With PBEsol+DMFT at 600 K, paramagnetic, we obtain for Rb2NiPdF6 (P4/mmm) (double counting: following, kelvin: 600) an E_g (DMFT, paramagnetic) of 3.7 eV, a largest dynamically screened local magnetic moment along a single axis in the paramagnetic phase (DMFT) of 1.9 μ_B and a maximum DMFT instantaneous local moment √⟨m_z²⟩ of 1.95 μ_B. Calculations on TlHo (Cmcm) with GGA-PBE yield a cell volume per atom of 28.5 A^3/atom. Measurements on TlHo (Pm-3m) find a volume of 25.74 Å³/atom (diffraction). Calculations on Nb₂Hf₅Te₄ (I4mm) with r2SCAN+rVV10 yield a net magnetic moment μ of 0.00 μB/atom. With r2SCAN+rVV10, we obtain for Al₂AgLiS₄ (I-4) a formation energy from the elements of -1.18 eV per atom. Calculations on TiAgF₆ (P-1) with r2SCAN+U yield a density of 4.03 g/cm^3 and an E_hull (compound itself excluded from the hull) of -7 meV/atom. With HSE, we obtain for Al₃PSe₃ (Cm) a cell volume per atom of 23.6 A^3/atom. With HSE, we obtain for Tl2CoPdF6 (P4/mmm) a Heyd–Scuseria–Ernzerhof (HSE06) energy gap E_g of 3.34 eV. With r²SCAN, we obtain for Hf₃UN₄ (I4/mmm) (remark: the magnetic order is undecided) a net magnetic moment μ of 0.00 μB/atom. Calculations on MnClF₂ (P4/mbm) with r2SCAN+U yield a net magnetic moment μ of 1.00 μB/atom. With HSE, we obtain for TlLiO (R-3m) a calculated E_gap of 1.93 eV. Calculations on Sc2CF2 (R-3m) with r2SCAN+rVV10 yield a density of 3.58 g/cm^3 and a crystal binding energy relative to isolated atoms of 6.29 eV per atom. With r²SCAN, we obtain for MnBaN₂ (Cmce) a density of 5.69 g/cm^3, an E_hull (compound itself excluded from the hull) of -34 meV/atom, a crystal binding energy relative to isolated atoms of 4.53 eV per atom and a DOS(E_F) of 0.31 per eV per atom. Calculations on AlCaLiAs₂ (P3m1) with r²SCAN yield a density of 3.52 g/cm^3, an E_hull (compound itself excluded from the hull) of -7 meV/atom and a crystal binding energy relative to isolated atoms of 3.60 eV per atom. With r2SCAN+rVV10, we obtain for NaBiSe2 (R-3m) a formation energy from the elements of -0.86 eV per atom. Calculations on OsKCs₂O₆ (C2/m) with r²SCAN yield a cell volume per atom of 18.9 A^3/atom. With r2SCAN+rVV10, we obtain for Co₄S₁₅ (Pm) (element: Na) a mean binding energy of sodium in the interstices of 2.15 eV per atom, a mean sodium intercalation potential of 2.15 V, a volumetric strain ΔV/V_0 due to filling with Na of 2.3 % and an incorporated Na content x (atoms/f.u.) of 1. With r²SCAN, we obtain for IrZr₂ (Pnma) a calculated E_gap of 0.00 eV. In experiments on IrZr2 (I4/mcm), the band gap is 0 eV (a metal, no gap). Calculations on Lu₄N₂S₃ (Pnnm) with r²SCAN yield a formation energy from the elements of -2.13 eV per atom. Calculations on Al₂CoY (Cmcm) with GGA-PBE yield a formation energy from the elements of -0.54 eV per atom. With HSE, we obtain for AgHgAlI6 (Fdd2) a calculated minimum direct energy gap of 2.77 eV. Calculations on HSi₂O₃Cl (Cm) with optB86b-vdW yield a density of 2.02 g/cm^3 and an E_hull (compound itself excluded from the hull) of 35 meV/atom. With r²SCAN, we obtain for Al₂BaNaSi₂ (P-3m1) a shear elastic modulus of 29 GPa and a Young's modulus (Y) of 70 GPa. With r²SCAN, we obtain for Au3In (I4/mmm) a shear elastic modulus of 17 GPa and a Young's modulus (Y) of 48 GPa. Calculations on NaCs₅Se₃ (Amm2) with r2SCAN+rVV10 yield a net magnetic moment μ of 0.00 μB/atom. With r²SCAN, we obtain for Si₃O₄F₄ (I4/mcm) a formation energy from the elements of -3.17 eV per atom. Calculations on LiKSO₄ (R3) with HSE yield a calculated E_gap of 7.08 eV. With G0W0 from r2SCAN, we obtain for Cs2ThCl6 (P-3m1) a calculated minimum direct gap minus fundamental gap from G0W0, excluding exciton binding of 0.00 eV. With r2SCAN+rVV10, we obtain for AuCa₂Sb (Fm-3m) (ISPIN = 1) a cell volume per atom of 25.8 A^3/atom. Calculations on Ca₃Na₂Sb₄ (P2₁/c) with HSE yield a calculated minimum direct energy gap of 1.14 eV. Calculations on SnCuO₃ (P-1) with r²SCAN yield a formation energy from the elements of -1.31 eV per atom. With r²SCAN, we obtain for Sn₃Rh₂NiGd₃ (P-62m) a formation energy from the elements of -0.83 eV per atom. With r2SCAN+U, we obtain for VFeO₄ (C222₁) a density of 2.25 g/cm^3 and an E_hull (compound itself excluded from the hull) of 56 meV/atom. Measurements on VFeO4 (phase not stated) find a density of 3.65 g/cm³ (crystalline phase).